According to HSE06, the point defect Hf_Zr in CoScZnZr (F-43m) (12.5% Hf doping) has a density of states within about 0.4 eV of the Fermi level of 0.463 states/eV per atom, a spin polarisation near the Fermi level of 12.36 %, a net spin moment of the cell of 5.578 μB and a largest spin moment on one atom of 1.870 μB. At the r2SCAN level, the neutral point defect Na_i in Ag3KNa2P2 (R-3m) (32-atom host supercell) shows a largest shift of a host atom of 0.909 Å. At the PBEsol level, the point defect F_N in δ′-dititanium nitride (1 of 10 replaced) shows a substitution energy of 1.3 eV. According to r²SCAN+rVV10, the point defect Ni_Pd (site 1 of 2) in InPd2 (Pnma) (1 of 16 replaced) has a substitution energy of 1.0 eV. At the PBEsol level, Ge5La8Si (I-4) shows a density of states within about 0.4 eV of the Fermi level of 0.621 states/eV per atom. At the optPBE-vdW level, the (010) surface of Sr2Cu2HfSe5 (C2/m) (6.0 Å film) shows a work function of 4.4 eV. At the HSE03 level, a (100)-oriented surface of Au2Si2Yb (I4/mmm) (6.4 Å thick film) (remark: doubtful) shows a density of states within about 0.2 eV of the Fermi level of 0.319 states/eV per atom. According to HSE06, the point defect As_Te (site 3 of 3) in Pb2SeTe (Pm) (1 of 6 replaced) (remark: doubtful) has a substitution energy of 1.5 eV. At the PBEsol level, a (010)-oriented surface of BrHK2S (P2_1/m) (14.4 Å thick film) shows an electron affinity of 1.8 eV. At the r2SCAN level, MgPd2Zn (P4/mmm) shows a volume of 15 Å³/atom. According to r²SCAN+SOC, a neutral Pd vacancy in BaPd4SnP2 (P4/mmm) (32-atom cell) has a density of states within about 0.4 eV of the Fermi level of 0.523 states/eV per atom. According to r2SCAN, the neutral point defect P_Ni in Ni2P2U (I4/mmm) (25-atom host supercell) has a density of states within about 0.4 eV of the Fermi level of 0.804 states/eV per atom, a spin polarisation near the Fermi level of 24.13 %, a net spin moment of the cell of 12.06 μB and a largest spin moment on one atom of 2.083 μB. At the r2SCAN level, a (001)-cut slab of Ag2Au5Pd2 (~8 Å thick, indexed on the ordered crystal's axes, outermost Au replaced by Cu) shows a work function of 4.4 eV. At the HISS level, a (110)-oriented surface of Pb4S5Sn (I4/m) (13.1 Å thick film) shows a computed band gap of 1.9 eV. When bulk Pb0.8Sn0.2S (alloy, Pnma) is measured, the band gap is 1.22 eV (295 K, diffuse reflectance). At the PBEsol level, a neutral Si-on-Pt antisite in PtPdNi2Si2 (P4mm) (24-atom cell, from the pure elements) shows a formation energy of 2.4 eV. At the r²SCAN+SOC level, Al3Au2Hf3Ir (P-62m) (remark: doubtful: it includes the strain energy of another functional's geometry) shows a formation energy of -0.9 eV/atom. According to r²SCAN+D3(BJ), AgAu2Mg2Sc2Zn (P-4m2) has a density of states within about 0.4 eV of the Fermi level of 0.483 states/eV per atom. According to r²SCAN+SOC, the point defect Mg_Ti in Al2C4Ta5Ti (P3m1) (1 of 4 replaced) has a density of states within about 0.4 eV of the Fermi level of 0.275 states/eV per atom. At the r2SCAN level, the (10-10) surface of LaNi2Ga (P63/mmc) (10.8 Å film) shows a work function of 3.4 eV. According to LDA, a (101)-oriented surface of CuSb2U (P4/nmm) (3.9 Å thick film) has a net magnetic moment of 0.7 μB/atom. According to LDA, GeTe4Y5 (I4/m) has a density of states within about 0.2 eV of the Fermi level of 0.518 states/eV per atom. According to HISS, the neutral point defect In_i in In2Ru (P4/mmm) (24-atom host supercell) has a density of states within about 0.4 eV of the Fermi level of 0.369 states/eV per atom. At the r²SCAN-L level, GeNi6Si3Ti (Amm2) shows a computed band gap of 0.0 eV. At the PBEsol level, GaNbPd (I4mm) shows a volume of 15 Å³/atom.